Formula, Space group, System, Theory, Remark, Result, experimental value
FePd, R-3m, -, GGA-PBEsol, -, density 10.18 g/cm³; mean distance to the nearest neighbour 2.642 Å; lattice constant a 2.668 Å; lattice constant c 12.88 Å; mean distance from the Pd site to its 12 nearest neighbours 2.655 Å, -
Ag2Ga2Y, I4/mmm, under 10 GPa pressure, GGA-PBEsol, -, density of states within about 0.2 eV of the Fermi level 0.521 states/eV per atom, -
CaGa2Te4, P-42m, -, DFT-LDA, -, mean electron effective mass 0.14 m_e, -
Co2Fe6NiPt3, Amm2, -, SevenNet-l3i5 (machine-learned potential), -, lowest optical phonon at the zone centre (negative if imaginary) 34.33 cm⁻¹, -
Pd3V, P6_3/mmc, under biaxial strain of +1.5% in the (0001) plane, HSE, -, density of states within about 0.2 eV of the Fermi level 0.520 states/eV per atom; spin polarisation near the Fermi level 55.59 %; largest spin moment on one atom 2.097 μB, -
ordered Ba0.5Ca0.5CoO4, C2, in the unit cell of BaCaIr2O8, r²SCAN, -, net magnetic moment 0.2 μB/atom, -
Nb2ScTa6, P-3m1, uniaxially strained by -2% along [11-20], r²SCAN, -, volume 18 Å³/atom, -
Pd2RuSc4Zn, R-3m, -, optPBE-vdW, -, volume 18 Å³/atom, -
SrCa4MgS6, C2/m, -, GGA-PBEsol, -, onset of strong absorption (10 per μm) 3.267 eV; reflectance at 589 nm 19.40 %; refractive index at 589 nm 2.574; extinction coefficient at 589 nm 0.000; refractive index at 193 nm 2.268; extinction coefficient at 193 nm 1.793, -
HgSSnTe, R3m, -, r²SCAN, -, density 7.565 g/cm³; mean distance to the nearest neighbour 2.935 Å; lattice constant a 4.251 Å; lattice constant c 40.31 Å; mean distance from the Hg site to its 6 nearest neighbours 3.006 Å, -
GeHf2O8Zr, I-42m, -, SevenNet-0 (machine-learned potential), -, formation energy -3.0 eV/atom, -
C2N2Nb3Ti, P3m1, -, r²SCAN, -, density 7.350 g/cm³; mean distance to the nearest neighbour 2.174 Å; lattice constant a 3.029 Å; lattice constant c 10.77 Å; mean distance from the Ti site to its 6 nearest neighbours 2.181 Å, -
CrBiO3, Pm-3m, -, N12, -, theoretical band gap 0.0 eV, "CrBiO3 (monoclinic distorted perovskite, C2/c): band gap 1.4 eV (powder, soft X-ray emission and absorption)"
bcc Nb, -, uniaxially strained by -1% along [001], SevenNet-l3i5 (machine-learned potential), -, volume 18 Å³/atom, unstrained Nb (Im-3m): volume 17.98 Å³/atom (diffraction)
Ga3LaZn, I-4m2, [100]–[001] shear strain: +1.8%, v2-sregTM, -, density of states within about 0.2 eV of the Fermi level 0.257 states/eV per atom, -
C7H4F2Se, P21/m, -, rVV10, without LO-TO splitting, highest zone-center phonon frequency 3112 cm-1, -